## Ge4S2Se3Sn [R3m, No. 160], +1% biaxial strain in the (10-10) plane
GGA-PBE results
volume: 24.1 Å³/atom

## CoO4S [Cmcm, No. 63], spins ferromagnetic
GGA-PBE results
volume: 11.6 Å³/atom
observed: CoO4S (Pnma): volume = 11.45 Å³/atom (diffraction)

## TiWB3 [Cmcm]
SevenNet-0 (machine-learned potential) results
volume: 9.5 Å³/atom

## molybdenum palladium nickel germanide (MoPd2NiGe2) [P-4m2, No. 115]
r²SCAN results
volume: 14.8 Å³/atom

## cubic O2Ti [Fm-3m, No. 225]
MS2 results
volume: 9.2 Å³/atom
observed: O2Ti (P42/mnm): volume = 10.38 Å³/atom (diffraction)

## intermetallic MnZn [Pm-3m, No. 221]
GGA-PBEsol results
volume: 12.7 Å³/atom
observed: volume = 14.47 Å³/atom (diffraction)

## RuCoNiSi6 [Imm2], -0.5% biaxial strain in the (001) plane
GGA-PBE results
volume: 13.7 Å³/atom

## potassium gold rhenium oxide (KAuRe2O8) [I-4, No. 82]
SevenNet-l3i5 (machine-learned potential) results
volume: 16.8 Å³/atom

## beta-quartz GeO2 [P6222]
PET-MAD-S 1.6 (machine-learned potential) results
volume: 16.4 Å³/atom
observed: GeO2 (P42/mnm): volume = 9.22 Å³/atom (diffraction)

## intermetallic Ni2InAl3 [Fmm2, No. 42]
MACE-MPA-0 (machine-learned potential) results
volume: 15.1 Å³/atom

## galena (PbS) [Fm-3m], started as rocksalt
r²SCAN+rVV10 results
volume: 26.2 Å³/atom
observed: volume = 25.86 Å³/atom (120 K, diffraction)

## AsPTa2 [Imm2, No. 44], -1% biaxial strain in the (001) plane
GGA-PBE results
volume: 16.6 Å³/atom

## Hg2SSeTe2Zn2 [P3m1, No. 156], +1.5% uniaxial strain along [0001]
CHGNet 0.3.0 (machine-learned potential) results
volume: 29.4 Å³/atom

## AsSb6SiZr10 [P-31m, No. 162], +1% uniaxial strain along [0001]
SevenNet-0 (machine-learned potential) results
volume: 21.5 Å³/atom

## trigonal Te [P3121]
GGA-PBEsol results
volume: 31.7 Å³/atom
observed: volume = 33.77 Å³/atom (diffraction)

## strontium zirconium niobium oxide (Sr2ZrNbO6) [P4/mmm, No. 123]
r²SCAN results
volume: 13.7 Å³/atom

## As12Fe6La6P5 [Fmm2, No. 42]
GGA-PBE results
volume: 20.3 Å³/atom

## Cd3SSe2 [Immm, No. 71]
PET-MAD-S 1.6 (machine-learned potential) results
volume: 22.0 Å³/atom

## AsB [P63/mmc, No. 194], -3% biaxial strain in the (0001) plane
GFN1-xTB (tight binding) results
volume: 16.1 Å³/atom
observed: unstrained AsB (F-43m): volume = 13.63 Å³/atom (diffraction)

## intermetallic MnFe2Pt3Ni6 [Pmm2, No. 25]
MACE-MPA-0 (machine-learned potential) results
volume: 12.6 Å³/atom

## AgCl6CsInK [I-4m2, No. 119]
PET-OMat-S (machine-learned potential) results
volume: 29.6 Å³/atom

## intermetallic Cr3MnGaIn [P4mm, No. 99]
r²SCAN results
volume: 13.1 Å³/atom

## Y6ScGaN8 [C2/m], -3% uniaxial strain along [010]
GGA-PBEsol results
volume: 13.1 Å³/atom

## CdGeO7Si2 [C2, No. 5]
revPBE results
volume: 11.5 Å³/atom